crystal, space group, system, theory, cell volume per atom [Å3/atom], experiment
YLuTa2O8, C2, -, r2SCAN, 12.1, -
rhombohedral ordered CdS0.5Se0.5, #166, -, PBEsol, 20.9, -
tetragonal Pb3Hf2TiO9, #123, under an applied pressure of 8 GPa, MACE-MPA-0 (machine-learned potential), 13.2, -
MgCdZn2Se4, Pm, -, PBE, 25.9, -
rhombohedral ordered Mg0.2Zn0.8S, #160, -2.4% [11-20] uniaxial strain, PBEsol, 19.7, -
HfSiO4, P21/c, -, MACE-MPA-0 (machine-learned potential), 10.1, HfSiO4 (I41/amd): volume 10.73 Å³/atom (diffraction)
rhombohedral PtFe, #166, -, MEAM (force field), 13.5, PtFe (P4/mmm): volume 13.70 Å³/atom (diffraction)
Hf2ZrTi2N5, R-3m, -0.75% uniaxial strain along [0001], PBE, 10.9, -
tetragonal ordered W0.75Mo0.25O3, #123, under an applied pressure of 9 GPa, LDA, 13.1, -
trigonal PbReS2Se2, #156, -, rev-vdW-DF2, 22.6, -
orthorhombic NaZnHCl2, #47, under an applied pressure of 15 GPa, PET-OMat-S (machine-learned potential), 14.1, -
ZrTi3Si3Ge, Pm, -1.6% biaxial strain in the (001) plane, PBEsol, 15.3, -